Computed values

formula	space group	system	method	remark	result	measured
trigonal SrAl2Si2	#164	Ba-on-Sr substitution, 1/6 substitution	SevenNet-0 (machine-learned potential)	-	substitution energy 0.02 eV	-
Ti6V3WSi6	P312	-	optB88-vdW	doubtful: the average over energy may be far from the value at the Fermi level itself, and can even change the other way	mean density of states in a window of roughly ±0.4 eV centred on E_F 0.710 states/eV per atom	-
beta-tin nitride	#176	(0001) surface, slab thickness = 3.5 Å	PBE	-	ionization energy 6.06 eV	Sn3N4 (Fd-3m): ionisation energy = 5.9 eV (film)
rhombohedral Mg3GaAlO6	#160	N-on-O substitution (site 4 of 6), 1/24 substitution	PBE	-	net spin magnetic moment per cell 1 Bohr magnetons; maximum site-projected spin moment 0.522 Bohr magnetons	-
trigonal SrZn2Sb2	#164	(10-11) surface, slab thickness = 13.8 Å	PBEsol	-	mean nearest-neighbour distance 2.769 Å; slab thickness d between the centres of the outermost atoms 13.67 Å; minimum atomic pair distance r_min 2.571 Å	-
cubic cadmium selenide (CdSe)	#225	-	PET-OMAD-S (machine-learned potential)	-	atomic volume 22.3 A^3/atom	CdSe (P63mc): volume = 28.05 Å³/atom (diffraction)
triclinic K4ZnCd3O6	#1	-	PBEsol	-	electron effective mass m* 0.20 m_e	-
orthorhombic WMoSe3Te	#44	-	PBE+D3(BJ)	-	lattice parameter along the a axis 3.336 Å; b 26.11 Å; c 5.768 Å	-
tetragonal CaNiZnP2	#119	(100) surface, slab thickness = 7.7 Å	PBEsol	-	γ_surf 0.96 J/m^2	-
tetragonal ZrSiO	#129	neutral Si vacancy, cell size N_atoms = 24	r2SCAN	-	mean density of states in a window of roughly ±0.4 eV centred on E_F 0.285 states/eV per atom	-
vaesite (nickel disulfide)	-	(001) surface, slab thickness = 5.5 Å	PBEsol	-	mean nearest-neighbour distance 2.172 Å; slab thickness d between the centres of the outermost atoms 4.063 Å	-
rhombohedral indium oxide	-	(0001) surface, slab thickness = 9.7 Å	PET-OMat-S (machine-learned potential)	-	γ_surf 1.05 J/m^2	-